Calculated properties

Mn14FeGa (Amm2)
functional: GGA-PBEsol
remark: doubtful
magnetic moment per atom: 0.10 Bohr magnetons per atom

Ni7Pb (P-6m2)
functional: GAM
remark: doubtful
atomic volume: 12.6 Å^3/atom

GeSe (P63/mmc), +2.4% biaxial strain in the (10-10) plane
functional: DFT-LDA
atomic volume: 21.7 Å^3/atom
experimental value: unstrained GeSe (Pnma): volume = 22.57 Å³/atom (diffraction)

AgIn5 (Cmmm), +1.6% equibiaxial strain in (100)
functional: PET-OMat-S (machine-learned potential)
remark: doubtful: it relaxed to a cell whose proportions differ from the given one's by over 8%
E_strain: 1.423 meV per atom
average of the two in-plane principal stresses (tension taken as positive): 0.500 GPa

Zr4AuIn3 (P4/mmm)
functional: SevenNet-0 (machine-learned potential)
atomic volume: 22.0 Å^3/atom

NaFeClBr3 (P1), at the lattice parameters of AgFeClBr3
functional: HSE
magnetic moment per atom: 0.00 Bohr magnetons per atom

La4AuAg2In (R-3m)
functional: r²SCAN
density of states N(E) averaged over approximately E_F ± 0.2 eV: 0.816 states/eV per atom

Ni3Se (Cmcm), at the lattice parameters of Pd3Se
functional: vdW-DF2
magnetic moment per atom: 0.11 Bohr magnetons per atom

CsSe3 (P-1), +2.4% uniaxial strain along [001]
functional: GGA-PBEsol
atomic volume: 33.6 Å^3/atom

TaNb6 (I4/mmm)
functional: HISS
density of states N(E) averaged over approximately E_F ± 0.2 eV: 1.126 states/eV per atom

SeO3 (Ama2)
functional: HSE06+D3
m_e*: 0.62 m_e

KVCl6 (F-43m), +1% uniaxial strain along [111]
functional: GGA-PBEsol
remark: doubtful
reciprocal of the direction-averaged inverse hole effective mass: 1.520 m_e

ordered Ba0.75Sr0.25Mg (P4/mmm)
functional: SevenNet-l3i5 (machine-learned potential)
modulus of rigidity (Hill average): 8.09 GPa
E_Hill: 20.75 GPa
C11: 20.94 GPa
C12: 12.96 GPa
C13: 13.51 GPa
C33: 21.20 GPa

La6CuPdAl6Si4 (P-62m)
functional: GGA-PBEsol
E_form: -0.64 eV/atom

MoRuCo (P63/mmc)
functional: r²SCAN
remark: doubtful: the average over energy may be far from the value at the Fermi level itself, and can even change the other way
density of states N(E) averaged over approximately E_F ± 0.2 eV: 0.601 states/eV per atom

AgLa2O3H (Immm)
functional: GGA-PBEsol
density of states N(E) averaged over approximately E_F ± 0.2 eV: 0.106 states/eV per atom